DFT results

Formula	Symmetry	Case	Functional	K_0 [GPa]	observed
Tb2TeS2	Immm, #71	-	r2SCAN+rVV10	53	-
Sb2SiTe4	R-3m, #166	-	r2SCAN meta-GGA	25	-
Nb3Ta6Te2S3	P2_1/m, #11	-	r2SCAN meta-GGA	103	-
epsilon-iron monosilicide	P2_13, #198	spin-unpolarized	r2SCAN meta-GGA	244	FeSi (P213): bulk modulus = 178 GPa (X-ray diffraction in a diamond anvil cell)
KMgP3O9	P-6c2	-	r2SCAN meta-GGA	64	-
Ba2TiO4	P21/c	-	DFT (PBEsol)	71	-
Tc2Al intermetallic	I4/mmm, #139	-	r2SCAN meta-GGA	244	-
calcium cadmium phosphide (CaCd2P2)	P-3m1, #164	-	r2SCAN meta-GGA	62	-
tetragonal cerium dicarbide	I4/mmm, #139	-	r2SCAN meta-GGA	82	-
Ca2Pd3 intermetallic	Immm, #71	-	r2SCAN meta-GGA	79	-
lithium barium antimonide (LiBaSb)	Pnma, #62	-	r2SCAN meta-GGA	31	-
BaPd2In3	P6/mmm	-	r2SCAN meta-GGA	70	-
calcium lanthanum telluride (CaLa3Te4)	Cmmm, #65	-	r2SCAN+rVV10	55	-
Sn3In8Cd4MnAs16	I-4m2, #119	-	r2SCAN+rVV10	58	-
BaCu2SnSe4 (CBTSe)	Ama2, #40	-	r2SCAN+rVV10	44	-
cobalt manganese oxide (CoMnO3)	R-3, #148	-	r2SCAN+U	194	-
yttrium zirconium silicide (Y2Zr3Si4)	P2_1/c, #14	-	r2SCAN meta-GGA	115	-
La4ON3	Cmmm, #65	-	r2SCAN meta-GGA	133	-
Cu2GeSeS2	Imm2, #44	-	r2SCAN meta-GGA	76	-
Na3PtIn3O8	C2/m	-	r2SCAN meta-GGA	90	-
chromium manganese antimonide (CrMnSb2)	P-3m1, #164	-	r2SCAN meta-GGA	66	-
GdHgSn2	P4/mmm	-	r2SCAN meta-GGA	65	-
zinc molybdenum oxide (Zn2Mo3O8)	P6_3mc, #186	-	r2SCAN meta-GGA	192	-
Zn7AuGe8As12P4	P1, #1	-	r2SCAN meta-GGA	73	-
Ti6C2N	C2/m, #12	-	r2SCAN meta-GGA	147	-
ZnSb2F8	C2/m, #12	-	r2SCAN meta-GGA	35	-
Al8SbAs7	F-43m, #216	-	r2SCAN meta-GGA	72	-
W2NCl9	P2_1/c, #14	-	r2SCAN+rVV10	12	-
lanthanum nitride (LaN2)	C2/c, #15	-	r2SCAN meta-GGA	108	-
Mo2Co intermetallic	I4/mcm, #140	-	r2SCAN meta-GGA	257	-
Y2AuGa3 intermetallic	P3m1, #156	-	r2SCAN meta-GGA	86	-
MgPTe3	C2/m, #12	-	r2SCAN+rVV10	23	-